Computed values

DFT (PBEsol) run on CdBr3 (C2) finished: mean atomic volume = 35.5 Å³/atom
HSE06 hybrid DFT run on ordered Zr0.5Ti0.5Ta5 (C2/m) finished: computed bandgap = 0.00 eV
DFT (PBEsol) run on BaSr3SSe3 (Pmmm) finished: bulk elastic modulus = 46 GPa
MACE-MPA-0 (machine-learned potential) run on Li5CuO4 (C2/m), biaxial ε∥ = -1%, (100) plane finished: mean atomic volume = 9.9 Å³/atom
vdW-DF3-opt2 run on L12 TiAl3 finished: frequency of the lowest Γ-point optical mode (negative values denote imaginary frequencies) = 254.4 1/cm
r2SCAN-L run on BaO (F-43m) finished: mean atomic volume = 25.9 Å³/atom
LDA+U+SOC run on EuAg4Sb2 (R-3m) finished: magnetization M = 1.00 Bohr magnetons per atom; vs measured: saturation moment per atom 0.9857 μB (trigonal CaCu4P2-type, single crystal, in a saturating field, 2 K, VSM magnetisation)
DSH run on KAuO2 (Cmcm), biaxial ε∥ = +1.5%, (001) plane finished: computed minimum direct band gap = 5.830 eV
r2SCAN meta-GGA run on ScInAl2N4 (P-4m2), at a pressure of 5 GPa finished: unit-cell edge length a = 3.251 Å, c = 9.276 Å, crystal density = 4.569 g/cc, average distance from each atom to its closest neighbor = 1.952 Å, distance from scandium to the closest atom in its first coordination shell = 2.068 Å, longest Sc–X distance (X = first-shell neighbor) = 2.068 Å
LDA (VWN) run on ZrRh5 (P2/m) finished: computed bandgap = 0.00 eV
r2SCAN meta-GGA run on SrNi2Ga3 (P6/mmm) finished: D(E) averaged from about 0.2 eV below to about 0.2 eV above EF = 0.681 states/eV per atom, isotropically averaged Drude plasma energy = 5.222 eV, basal-plane Drude plasma energy ħω_p = 4.868 eV, Drude plasma frequency for light polarized along c = 5.865 eV, ρ × λ (directional average) = 10.03 10⁻¹⁶ Ω m², resistivity–mean free path product in the basal plane = 10.67 10⁻¹⁶ Ω m²
AM05 run on Ti3Zn2Ga (P4/mmm) (remark: doubtful: it includes the strain energy of another functional's geometry) finished: E_form = -0.32 eV per atom
HSE06 hybrid DFT run on Na4Au2PBi (Amm2) finished: computed bandgap = 0.71 eV
DFT (PBEsol) run on Ca4P2ClBr (P2/m) finished: hole eff. mass (directional harmonic avg.) = 0.685 m₀, polycrystalline shear modulus in the Voigt-Reuss-Hill approximation = 23.39 GPa, E_Hill = 58.33 GPa, Voigt-Reuss-Hill Poisson ratio ν_VRH = 0.247, vL (polycrystal) = 5.021 km/s
r2SCAN meta-GGA run on In2Y6Ga3Si (I4mm) finished: mean atomic volume = 23.7 Å³/atom
HSE06 hybrid DFT run on BaSrAgBi (F-43m), +4.5% biaxial strain in the (111) plane finished: frequency of the lowest Γ-point optical mode (negative values denote imaginary frequencies) = 40.09 1/cm
rSCAN run on BaCu2SiS4 (I-42m) finished: computed bandgap = 1.54 eV
HSE06 hybrid DFT run on LiGaSSe (I212121), biaxial ε∥ = -1%, (010) plane finished: frequency of the lowest Γ-point optical mode (negative values denote imaginary frequencies) = 91.48 1/cm
MACE-MPA-0 (machine-learned potential) run on α-Ta2C (P-3m1) finished: frequency of the lowest Γ-point optical mode (negative values denote imaginary frequencies) = 114.0 1/cm
PBEsol0 run on Ga3Al2PAs4 (R3m), -2.4% uniaxial strain along [11-20] finished: frequency of the lowest Γ-point optical mode (negative values denote imaginary frequencies) = 48.13 1/cm
WC run on MnCoZn4 (P4/mmm), -3% axial strain in the [100] direction finished: D(E) averaged from about 0.2 eV below to about 0.2 eV above EF = 0.600 states/eV per atom, spin polarization near the Fermi level = -41.37 %, maximum local spin moment = 2.522 μB
r2SCAN meta-GGA run on Cr2GaC (C2/m) finished: D(E) averaged from about 0.2 eV below to about 0.2 eV above EF = 0.642 states/eV per atom, average vF = 2.756 10⁵ m/s, spin polarization near the Fermi level = 48.68 %, maximum local spin moment = 2.045 μB
HSE06 hybrid DFT run on BeCd2O3 (Imm2), biaxial ε∥ = -1.6%, (001) plane finished: unit-cell edge length a = 3.119 Å, unit cell dimension b = 9.685 Å, c = 4.854 Å, crystal density = 6.385 g/cc, average distance from each atom to its closest neighbor = 1.827 Å, distance from oxygen to the closest atom in its first coordination shell = 1.612 Å
MN15 run on zincblende CdTe (F-43m), +4.5% shear, axes [001] and [110] finished: computed bandgap = 2.29 eV; vs measured: unstrained CdTe (sphalerite, F-43m): band gap 1.5 eV (at Γ)